## K5H4F (space group R-3m, #166)
SevenNet-0 (machine-learned potential) results
bulk modulus: 21 GPa

## Ga3AlAs3Sb (space group R3m), +1.2% shear strain between [0001] and [1-100]
DFT-PBEsol results
remark: without LO-TO splitting
highest-frequency Γ mode without LO–TO splitting: 337 cm-1

## Ca2In3GaTe8 (space group Pm, #6), (010) plane strained biaxially by +1.2%
PET-OMat-S (machine-learned potential) results
lowest Γ-point phonon frequency excluding acoustic modes (imaginary reported as negative): 18.96 cm-1

## L12 TiCo3, (111) plane strained biaxially by -3.6%, remaining dimensions unchanged
DFT-r2SCAN results
remark: doubtful
net magnetization: 0.68 μB per atom

## W2Mo (space group Cmmm, #65)
DFT-r2SCAN results
electron-phonon interaction constant lambda: 0.305
electron mean free path λ (300 K): 15.64 nm

## InGaS3 (space group Cmc21), +1.5% biaxial strain in the (010) plane
r2SCAN+D3(BJ) results
longest Ga–neighbour distance in the first coordination sphere: 2.326 Å
relative change in the (010) interplanar spacing: -1.192 %

## BaIn2Sb (space group P4mm)
DFT-PBEsol results
direction-averaged ρλ: 37.18 10⁻¹⁶ Ω m²
basal-plane ρλ: 27.09 10⁻¹⁶ Ω m²
product of resistivity and electron mean free path along the c direction: 145.7 10⁻¹⁶ Ω m²
Poisson's ratio (Hill): 0.248
polycrystalline longitudinal sound velocity: 3.057 km/s
polycrystalline shear wave velocity: 1.768 km/s

## RuIn2 (space group Fddd), at 3 GPa
DFT-PBEsol results
lowest Γ-point phonon frequency excluding acoustic modes (imaginary reported as negative): 49.18 cm-1

## CaPtN (space group P42/mmc, #131)
DFT-PBEsol results
average DOS within approximately ±0.2 eV of the Fermi level: 0.304 states/eV per atom
Hill-averaged shear modulus GH: 54.52 GPa
aggregate Young's modulus Y (VRH): 141.7 GPa
elastic stiffness constant C11: 381.9 GPa
elastic stiffness constant C12: 80.51 GPa
elastic stiffness constant C13: 47.16 GPa

## ScAl2 (space group P6/mmm, #191)
r2SCAN-L results
average volume per atom: 17.9 Å³ per atom

## GaS (space group R-3m)
PBEsol on HSE06 bands+SOC results
directionally averaged electron mobility at 300 K: 76.61 cm2/V·s
electron mobility in the ab plane at 300 K: 67.31 cm2/V·s
c-axis electron mobility at 300 K: 95.21 cm2/V·s
p-type carrier mobility at 300 K (orientational average): 66.13 cm2/V·s
basal-plane hole mobility at 300 K: 20.47 cm2/V·s
μh,c (300 K): 157.4 cm2/V·s
observed: GaS (P63/mmc): electron mobility 12 cm²/(V s) (Hall mobility), electron mobility 25 cm²/(V s) (single crystal, 298 K, Hall mobility, n-type, under illumination, photo-Hall effect), hole mobility 80 cm²/(V s) (295 K), hole mobility 5 cm²/(V s) (single crystal, 298 K, Hall mobility, p-type, under illumination, photo-Hall effect)

## ZrSe3 (space group P21/m, #11), (001) plane strained biaxially by -3%
r2SCAN+D3(BJ) results
lowest Γ-point phonon frequency excluding acoustic modes (imaginary reported as negative): 41.83 cm-1